Calculated properties

## LiGeP (#156)
GW (G₀W₀@HSE06) results
calculated band gap E_g: 1.11 eV

## scandium gallium nitride (Sc4Ga3N7) (#160), in the Sc4In3N7 lattice
HISS results
calculated band gap E_g: 2.32 eV

## scandium ruthenium silicide (ScRu2Si2) (#139)
DFT-PBEsol results
remark: doubtful: it relaxed to a cell whose proportions differ from the given one's by over 8%
calculated band gap E_g: 0.00 eV

## stannite CoCu2GeSe4, in the Cu2CoSnSe4 lattice
DFT-PBEsol results
calculated band gap E_g: 0.00 eV

## V2CrW3Pt6 intermetallic (#12)
DFT-HSE06 results
remark: not the ground state
calculated band gap E_g: 0.00 eV

## B20 MnGe, P = 10 GPa
DFT-PBEsol results
calculated band gap E_g: 0.00 eV
expt.: MnGe (P213) at ambient pressure: band gap = 0 eV (a metal, no gap)

## vacancy-ordered double perovskite Cs2GeCl6 (#225)
evGW@r2SCAN results
calculated band gap E_g: 6.17 eV

## Sn4GeTe5 (#79)
DFT-HSE06 results
calculated band gap E_g: 0.69 eV

## Cu2CdGeSe2Te2 (Fmm2)
DFT-HSE06 results
calculated band gap E_g: 0.58 eV

## sodium copper fluoride (NaCuF2) (#166)
evGW0@r2SCAN results
calculated band gap E_g: 4.53 eV

## BiLaO2Te (#107)
DFT-HSE06 results
calculated band gap E_g: 1.41 eV

## silver platinum silicide (AgPt2Si) (#12), in the RhPt2Si lattice
DFT-HSE06 results
calculated band gap E_g: 0.00 eV

## hexagonal diamond Si, (0001) biaxial strain, ε = +0.75%
DFT (LDA) results
calculated band gap E_g: 0.27 eV
expt.: unstrained Si (4H, P63/mmc): optical gap = 1.2 eV (single crystal)

## barium hafnium sulfide (Ba2Hf3S8) (#12)
M08-HX results
calculated band gap E_g: 4.91 eV

## calcium strontium bromide (CaSr2Br6) (#166)
PBE0 results
calculated band gap E_g: 6.26 eV

## HgCu2GeS2Te2 (#5), (010) biaxial strain, ε = -1%
DFT-HSE06 results
calculated band gap E_g: 0.71 eV